1. Rb<sub>5</sub>RhTeO<sub>2</sub> (P4/mmm, No. 123): LDA highest spin magnetic moment among all atomic sites 1.250 μB
2. LiN3 (R-3m): HSEsol calculated E<sub>g</sub> 4.82 eV
3. LuAlH6 (R-3m): r²SCAN volume per atom 8.0 Å3/atom
4. Bi2O2S (Pnnm), +1% biaxial strain in the (100) plane: PBEsol effective mass of electrons 0.18 m_e
5. BaSr<sub>4</sub>Ca (Amm2, No. 38): r²SCAN unit-cell parameter a 7.069 Å, lattice parameter b 12.88 Å, unit cell dimension c 7.377 Å, mass density 2.611 g/cc, ⟨d<sub>NN</sub>⟩ 4.219 Å
6. Mn<sub>2</sub>Co<sub>4</sub>SiGe (P4/mmm, No. 123), biaxial ε<sub>∥</sub> = -2%, (001) plane: MACE-MPA-0 (machine-learned potential) volume per atom 11.3 Å3/atom
7. ZrMo2Se8 (P-3m1): rVV10 volume per atom 29.2 Å3/atom
8. Zn<sub>4</sub>InPbSi<sub>2</sub>As<sub>8</sub> (Amm2, No. 38), ε = +2% along [010], all other strain components zero: r²SCAN calculated E<sub>g</sub> 0.00 eV
9. XeF<sub>3</sub> (P2<sub>1</sub>/c, No. 14): HSE06+BSE E<sub>b</sub>^exc of the direct-exciton ground state 3.439 eV, spectral position of the lowest-energy bright exciton 3.239 eV
10. Cu4CoAl5 (P4/mmm): r²SCAN net spin moment 0.08 Bohr magnetons per atom
11. dibarium trisilicate (Ba<sub>2</sub>Si<sub>3</sub>O<sub>8</sub>) (P2<sub>1</sub>, No. 4), +1.5% (001) biaxial strain, out-of-plane dimension fixed: HSE06 calculated minimum direct band gap 6.170 eV
12. MgHg2Zn3Te6 (Pmm2), at 2 GPa: HLE17 hole effective mass (harmonic mean over directions) 0.298 m_e
13. BiNi<sub>8</sub>CuSn<sub>2</sub> (P3m1, No. 156): SCAN+rVV10 calculated E<sub>g</sub> 0.00 eV
14. delafossite ScCuO<sub>2</sub> (R-3m, No. 166): GW (G0W0@r2SCAN) calculated minimum direct band gap 3.423 eV [experimental value: optical gap 3.88 eV (3-layer polytype, powder, UV-vis absorption spectra)]
15. Ag<sub>2</sub>CoSnS<sub>4</sub> (I-4, No. 82), biaxial ε<sub>∥</sub> = +1%, (001) plane: PBEsol volume per atom 21.5 Å3/atom
16. MoIr<sub>8</sub> (I4/mmm, No. 139): PBEsol bulk modulus K 376 GPa
17. MnV<sub>5</sub>Cr<sub>2</sub> (I4/mmm, No. 139), at the lattice parameters of TiV<sub>5</sub>Cr<sub>2</sub>: r2SCAN+rVV10 (remark: doubtful) calculated E<sub>g</sub> 0.00 eV
18. BaAl2Zr2O8 (P-3): SevenNet-l3i5 (machine-learned potential) (remark: without LO-TO splitting) highest optical phonon frequency at Γ 921 cm^-1
19. cubic barium zirconium oxide, initialized in the P4/mbm phase: PBEsol volume per atom 14.6 Å3/atom [experimental value: volume 14.73 Å³/atom (diffraction)]
20. AuZn<sub>2</sub>Ga (P4/mmm, No. 123): PET-OMAD-S (machine-learned potential) ΔE<sub>f</sub> -0.12 eV atom⁻¹
21. KFeHf2O6 (Amm2): PBEsol (remark: not the ground state; doubtful) effective mass of electrons 4.30 m_e
22. Au1 Mn3 N1 (P-4m2), (110)-plane biaxial strain: +3%: OFR2 net spin moment 0.00 Bohr magnetons per atom
23. Ca<sub>3</sub>Ni<sub>8</sub>In (R3m, No. 160), under an applied pressure of 5 GPa: r²SCAN unit-cell parameter a 4.910 Å, unit cell dimension c 24.19 Å, mass density 6.951 g/cc, ⟨d<sub>NN</sub>⟩ 2.573 Å
24. FeSi<sub>5</sub> (I4/mcm, No. 140): PET-OMat-S (machine-learned potential) volume per atom 13.2 Å3/atom